Compound & Symmetry & System & Functional & Remark & Highest phonon wavenumber at q = 0 (without LO–TO splitting) [1/cm] & lab value \\
\hline
MnO & P63mc, No. 186 & with the lattice vectors of CdO & PBEsol & without LO-TO splitting & 349 & unstrained MnO (rock salt, paramagnetic, Fm-3m): highest zone-centre phonon 267.8 cm⁻¹ (single crystal, 300 K, inelastic neutron scattering) \\
AuAgCl6 & R-3, No. 148 & (0001)-plane biaxial strain: -1.5%, cell clamped out of plane & PBEsol & without LO-TO splitting & 311 & - \\
InAlS2 & C2/m & - & PET-OMAD-S (machine-learned potential) & without LO-TO splitting & 513 & - \\
ZrV2N & P4/nmm, No. 129 & - & SevenNet-l3i5 (machine-learned potential) & without LO-TO splitting & 538 & - \\
B19 MoRh & - & - & BEEF-vdW & without LO-TO splitting & 212 & - \\
ZrSn5N8 & R-3m & - & r2SCAN & without LO-TO splitting & 749 & - \\
ScHOSe & P21/m, No. 11 & - & r2SCAN & without LO-TO splitting & 3609 & - \\
Ag2AcLaSe4 & P2/m, No. 10 & - & r2SCAN & without LO-TO splitting & 165 & - \\
MgIn2SnAs4 & I-42m, No. 121 & (001) biaxial strain, ε = +0.5% & r2SCAN & without LO-TO splitting & 287 & - \\
ordered Zn2Ga0.5Al0.5 & Pmmm, No. 47 & - & PBEsol & without LO-TO splitting & 258 & - \\
Sr2AsBr & R-3m, No. 166 & (0001) biaxial strain, ε = +3.6% & PBEsol & without LO-TO splitting & 144 & - \\
Hf3ScTi4P4 & I4mm, No. 107 & - & MACE-MPA-0 (machine-learned potential) & without LO-TO splitting & 339 & - \\
Cs2Pb2O3 & R-3m, No. 166 & - & MACE-MPA-0 (machine-learned potential) & without LO-TO splitting & 590 & - \\
Sc2InN3 & Pmmm, No. 47 & - & PBEsol & without LO-TO splitting & 613 & - \\
ordered NaCd0.5Zn1.5Al0.5Ga0.5O4 & P1, No. 1 & - & r2SCAN & without LO-TO splitting & 733 & - \\
A15 V3Au & - & (001) biaxial strain, ε = -1.2% & r2SCAN & without LO-TO splitting & 256 & - \\
CsK4CuO2S & P4/mmm, No. 123 & with the lattice vectors of RbK4CuO2S & PBEsol & without LO-TO splitting & 667 & - \\
Ga6AlSb7 & R3m, No. 160 & - & r2SCAN & without LO-TO splitting & 326 & - \\
V2Pt3Zn & P4/mmm, No. 123 & -1.5% [001] uniaxial strain & r2SCAN & without LO-TO splitting & 309 & - \\
HgGa2S2Se2 & C2, No. 5 & under +3% shear between [100] and [010] & PBEsol & without LO-TO splitting & 341 & - \\
K2YBiS4 & P2/m, No. 10 & +2.25% [100] uniaxial strain, lateral dimensions fixed & HSE06 & without LO-TO splitting & 263 & - \\
ordered Cs0.5K0.25Rb0.25AuSe & Imm2, No. 44 & +1% [100] uniaxial strain & PBEsol & without LO-TO splitting & 235 & - \\
SrMgS2O8 & P-3m1, No. 164 & - & MACE-MPA-0 (machine-learned potential) & without LO-TO splitting & 1126 & - \\
InSi2 & R-3m, No. 166 & - & PBEsol & without LO-TO splitting & 427 & - \\